DFT results

1. TaNiB2 [Pnma, #62]: r2SCAN atomic volume 9.5 Å³/atom [lab value: volume 9.58 Å³/atom (diffraction)]
2. YScSe2 [P63/mmc, #194]: r2SCAN calculated band gap 0.00 eV
3. Li2Zn3SiSb4 [I-42m, #121]: PBEsol calculated density 5.17 g/cm3
4. NaLiMoO4 [Imma]: r2SCAN calculated band gap 4.61 eV
5. SbIF2 [Cm, #8]: rev-vdW-DF2 atomic volume 25.7 Å³/atom
6. P4S5 [P21/m]: r2SCAN atomic volume 25.0 Å³/atom [lab value: volume 23.20 Å³/atom (diffraction)]
7. Ba2NiRhBr [P-6m2]: r²SCAN+rVV10 atomic volume 28.4 Å³/atom
8. orthorhombic InS [Pnnm]: r²SCAN+rVV10 atomic volume 23.7 Å³/atom [lab value: volume 23.29 Å³/atom (diffraction)]
9. BaGa2Se4 [Cccm, #66]: r²SCAN+rVV10 electron effective mass m* 0.38 mₑ
10. TeI [R-3m]: r2SCAN magnetization M 0.00 μ_B/atom
11. NH4I phase III: rev-vdW-DF2 formation energy per atom -0.43 eV/atom [lab value: NH4I (Fm-3m): formation enthalpy -48.43 kcal/mol (298 K)]
12. tin tungstate [P21/c, #14]: r²SCAN+rVV10 atomic volume 15.7 Å³/atom [lab value: SnWO4 (Pnna): volume 13.65 Å³/atom (diffraction)]